First-principles data

When HfB2 (P6/mmm) is measured, the volume is 9.90 Å³/atom (diffraction).
Task: estimate the BEEF-vdW result for AlB2-type hafnium diboride.
Answer: mean atomic volume 10.0 Å³ per atom